First-principles data

When AgAl5 (P4/mmm, No. 123) is calculated with EAM (force field), the shear modulus (Hill average) is 27.56 GPa, the Young's modulus (Hill average) is 74.78 GPa, the elastic constant C11 is 126.8 GPa, the elastic constant C12 is 62.13 GPa, the elastic constant C13 is 72.65 GPa and the elastic constant C33 is 115.2 GPa.

Measurements on TiSi2 (Fddd) at ambient pressure find a volume of 14.14 Å³/atom (diffraction). When C40 titanium disilicide (P6222, No. 180) (under an applied pressure of 1.5 GPa) is calculated with DFT-HSE06, the volume is 13.8 Å³/atom.

We ran MS2 on AlO6RuSr2 (Fm-3m, No. 225) (remark: not the ground state) and found that its largest spin moment on one atom is 1.911 μB.

When C10H6N2O4 (P-1, No. 2) (under an applied pressure of 3 GPa) is calculated with DD-RSH-CAM, the computed smallest direct gap is 3.662 eV.

When Cs2MnBr4 (cesium tetrabromomanganate(II)) (I4/mmm, No. 139) (cell parameters taken from Cs2MnCl4) is calculated with DFT-HSE06, the net moment is 0.71 μB/atom.

When Cs2I5Sc (P4/mmm, No. 123) (+1.5% strain along [001], no Poisson relaxation) is calculated with DFT-HSE06 (remark: doubtful), the mean electron mass is 2.47 m_e.

We ran r2SCAN+D3(BJ) on Br3CF3Ge (C2/m, No. 12) (under an applied pressure of 2 GPa) and found that its volume is 20.9 Å³/atom.

We ran DFT-r2SCAN on CaZrSO6 (P312) and found that its mean electron mass is 0.60 m_e.

When Cr3Pb3STe5 (Cm, No. 8) is calculated with PET-OMat-S (machine-learned potential) (remark: without LO-TO splitting), the top optical phonon is 234 cm-1.

When Ca4F4STe (Cmmm, No. 65) (uniaxial strain ε = -1.2% along [010]) is calculated with MACE-MPA-0 (machine-learned potential), the volume is 18.3 Å³/atom.

When PbCu3O4 (Pc) is calculated with SevenNet-0 (machine-learned potential) (remark: doubtful: it relaxed to a cell whose proportions differ from the given one's by over 8%), the energy of formation is -0.56 eV/atom.

When Mg4Zn3CdSe8 (C2) is calculated with DFT-HSE06, the computed band gap is 2.84 eV.

When LuAlTa2N4O2 (Fmm2) is calculated with DFT-r2SCAN, the energy of formation is -1.64 eV/atom.

When C2Ge5Pb3Si4 (R3m, No. 160) is calculated with DFT-r2SCAN (remark: doubtful: the result may have an error that comes from the set-up or the analysis), the mean distance from the Pb site to its first shell of neighbours is 2.499 Å.

When Hf3Zr2CrN6 (P2/m) (+2% uniaxial strain along [100], other dimensions held) is calculated with DFT-r2SCAN, the density of states within about 0.4 eV of the Fermi level is 0.321 states/eV per atom, the spin polarisation near the Fermi level is 0.48 % and the largest spin moment on one atom is 2.476 μB.

We ran MEAM (force field) on CrMn3Ni2 (Amm2, No. 38) ((001)-plane biaxial strain: +2.4%, cell clamped out of plane) and found that its energy relative to the unstrained cell is 13.87 meV/atom and its mean in-plane stress, positive in tension is 7.307 GPa.

As measured, C8H8N2O2 (C2/c) at ambient pressure has a volume of 9.38 Å³/atom (133 K, diffraction). We ran r2SCAN+D4 on C8H8N2O2 (C2/c) (at 4.5 GPa) and found that its volume is 7.5 Å³/atom.

We ran DFT-PBEsol on Bi2CaO6 (P-31m, No. 162) (ε_biax = -1% in the (10-10) plane) and found that its volume is 14.6 Å³/atom.

We ran DFT-r2SCAN on Au8Ag3 (C2/m) (+3% biaxial strain in the (001) plane) and found that its computed band gap is 0.00 eV.

When Al2BaHfO6 (R32, No. 155) is calculated with DFT-PBEsol, the volume is 10.7 Å³/atom.

When CuNb7 (I4/mmm, No. 139) (+1.8% [001]/[100] shear strain) is calculated with GFN1-xTB (tight binding), the energy relative to the unstrained cell is 0.886 meV/atom and the shear stress is 0.849 GPa.

We ran DFT-PBEsol on Al8CuGa4PtY2 (I4/mmm, No. 139) (remark: doubtful) and found that its density of states within about 0.4 eV of the Fermi level is 0.229 states/eV per atom.

When BaCu3O4 (Cmmm, No. 65) is calculated with DFT-r2SCAN (remark: doubtful), the largest spin moment on one atom is 0.526 μB and the density of states within about 0.2 eV of the Fermi level is 0.406 states/eV per atom.

When Ni3Sb2 (Ibam, No. 72) is calculated with MACE-MPA-0 (machine-learned potential) (remark: without LO-TO splitting), the top optical phonon is 284 cm-1.

When Pt2Si3 (P63/mmc) (at 4 GPa) is calculated with DFT-PBEsol, the volume is 15.5 Å³/atom.

We ran DFT-r2SCAN on Hf2Mo9Ti (Immm, No. 71) and found that its density of states within about 0.4 eV of the Fermi level is 0.642 states/eV per atom.

We ran v2-sregTM on Ce4IrS2Se (P2/m, No. 10) and found that its net moment is 0.43 μB/atom.

When Co3Ga2Sn2 (R-3m, No. 166) is calculated with DFT-r2SCAN, the computed band gap is 0.00 eV.

When Pb3SeTe2 (Immm, No. 71) is calculated with DFT-HSE06, the computed band gap is 0.98 eV.

We ran revTPSS on AlCoNbNi (F-43m, No. 216) (ε_biax = -1.5% in the (001) plane) and found that its density of states within about 0.2 eV of the Fermi level is 0.779 states/eV per atom, its mean Fermi velocity is 2.487 10⁵ m/s, its spin polarisation near the Fermi level is -48.74 %, its largest spin moment on one atom is 0.870 μB, its energy relative to the unstrained cell is 1.090 meV/atom and its mean in-plane stress, positive in tension is -0.764 GPa.

We ran DFT-r2SCAN on AlAs4In5Sb2 (P3m1, No. 156) and found that its energy of formation is -0.33 eV/atom.

When Bi2CoLa4 (I4/mmm, No. 139) is calculated with DFT-r2SCAN, the energy of formation is -0.79 eV/atom.